Benchmark for Ca4(CN2)N2 (Pnma)

Highest zone-center phonon (calculated without LO-TO splitting): expt.: 1986 cm⁻¹ (powder, IR absorption) | calculated: r2SCAN meta-GGA 2050 cm⁻¹